PET-OMAD-S (machine-learned potential) run on rhombohedral Sb finished: C44 = 31.51 GPa, maximum zone-centre phonon frequency ω_max of the modelled cell = 135.5 cm⁻¹, ν (Hill average) = 0.232, vL (polycrystal) = 3.254 km/s, transverse wave speed cT in a polycrystalline solid = 1.921 km/s, Debye temperature from elastic constants = 204.5 K [observed: C44 = 39.3 GPa (single crystal, 295 K), Poisson's ratio = 0.251, longitudinal speed of sound = 3.4 km/s (solid, probably near melting point), transverse speed of sound = 1800 m/s, or 1.8 km/s (295 K), Debye temperature = 211 K (rhombohedral, 0 K)]
WC run on WVN2 (No. 187) finished: DOS near EF (about ±0.2 eV) = 0.472 states/eV per atom, mean carrier speed at the Fermi energy = 4.415 10⁵ m/s
vdW-DF-cx run on BN (No. 42), (010) plane strained biaxially by +1% finished: strain energy = 5.848 meV atom⁻¹, half-trace of the in-plane stress tensor (compression negative) = 10.38 GPa
PBEsol run on GaAlP2 (No. 115), (001) plane strained biaxially by +1% (remark: doubtful) finished: half-trace of the in-plane stress tensor (compression negative) = 1.137 GPa
TPSS run on VNbCN (No. 25) finished: DOS near EF (about ±0.2 eV) = 0.714 states/eV per atom, mean carrier speed at the Fermi energy = 2.673 10⁵ m/s
LDA run on YTaSe4 (P2/c) finished: formation energy per atom = -1.12 eV per atom
vdW-DF-cx run on TaWSi (P3m1) finished: DOS near EF (about ±0.2 eV) = 0.560 states/eV per atom, mean carrier speed at the Fermi energy = 5.299 10⁵ m/s
PBEsol run on cubic BaF2, (111) plane strained biaxially by -1% (remark: without LO-TO splitting) finished: highest Γ-point phonon frequency = 250 cm⁻¹ [observed: unstrained BaF2 (fluorite, Fm-3m): highest zone-centre phonon = 240.9 cm⁻¹ (single crystal, 300 K, Raman spectroscopy)]
PBEsol run on HfMoC (No. 156) finished: volume = 13.8 Å3/atom
PBEsol run on B32 NaIn, (001) plane strained biaxially by +2.4% finished: volume = 24.9 Å3/atom [observed: unstrained NaIn (Fd-3m): volume = 24.63 Å³/atom (diffraction)]
PBEsol run on delta′-NbN (P63/mmc) finished: (ρλ)_ab = 23.92 10⁻¹⁶ Ω m², ρλ along the c-axis = 16.08 10⁻¹⁶ Ω m²
PET-OMAD-S (machine-learned potential) run on TaW2 (No. 139) finished: minimum optical phonon frequency ω_min at the Γ point (imaginary modes negative) = 153.8 cm⁻¹
r2SCAN run on NaNO2 (Imm2) finished: unit-cell parameter b = 5.384 Å, c-axis lattice parameter = 5.497 Å, mass density = 2.240 g/cc, mean nearest-neighbour distance = 1.556 Å, distance from sodium to the furthest atom in its first coordination sphere = 2.549 Å [observed: a = 3.518, b = 5.382, c = 5.535 Å (120 K, on the paper's own axes), density = 2.168 g/cm³ (body-centered orthorhombic)]
r2SCAN run on BaCd (No. 221) finished: λe-ph = 0.452, mean free path le of conduction electrons at 300 K = 6.390 nm
PBEsol run on Ti2RhCu (No. 99) finished: mean carrier speed at the Fermi energy = 2.563 10⁵ m/s, Hill shear modulus = 64.00 GPa, Young's modulus E in the Hill approximation = 170.1 GPa, C11 = 208.6 GPa, C12 = 151.9 GPa, C13 = 137.1 GPa
r2SCAN run on Al3PAs2 (P3m1) (remark: doubtful: it includes the strain energy of another functional's geometry) finished: formation energy per atom = -0.66 eV per atom